TaW$_{2}$TiSi$_{4}$ (Pmm2, #25) by SevenNet-l3i5 (machine-learned potential) -> bulk modulus B 160 GPa
AlInN$_{2}$, (010) thin film, film thickness ~12 Å, plane indexed on the ordered lattice by r²SCAN -> theoretical energy gap 1.35 eV
Ru$_{2}$Br$_{3}$I$_{3}$ (Amm2, #38), tellurium atom occupying an iodine lattice site (site 2 of 2), dopant: Te, 16.7% by PBE+D2 -> near-Fermi-level density of states (DOS, window half-width ≈ 0.4 eV) 0.676 states/eV per atom
ZnSr$_{2}$N$_{2}$ (Fmmm, #69) by PBEsol (remark: doubtful: it relaxed to a cell whose proportions differ from the given one's by over 8%) -> average volume per atom 18.6 Å^3/atom [experiment: ZnSr2N2 (I4/mmm): volume 19.24 Å³/atom (diffraction)]